Calculated properties

- zincblende cadmium(II) telluride, under uniaxial strain of +3% in the [001] direction: PET-OMat-S (machine-learned potential) volume per atom 36.6 Å3/atom; vs observed: unstrained CdTe (F-43m): volume 34.01 Å³/atom (diffraction)
- body-centered cubic molybdenum: DFT (r2SCAN) electron-phonon coupling parameter 0.421, electronic MFP λ_e (T = 300 K) 13.25 nm; vs observed: electron–phonon coupling constant 0.41 (bcc, by McMillan's formula, Coulomb pseudopotential taken as 0.13)
- CsCl-type ScCd: DFT-PBEsol electron-phonon coupling parameter 0.258, electronic MFP λ_e (T = 300 K) 5.370 nm
- SiO2 in Cc, at 6 GPa: DFT (r2SCAN) volume per atom 12.5 Å3/atom; vs observed: SiO2 (Cc) at ambient pressure: volume 14.74 Å³/atom (diffraction)